(NH4)2In2B2P4O16(OH)2 (P-1): calculated and measured properties

### Volume
| source | value | notes |
|---|---|---|
| lab | 9.77 Å³/atom | 293 K, diffraction |
| r²SCAN | 9.85 Å³/atom | calculated |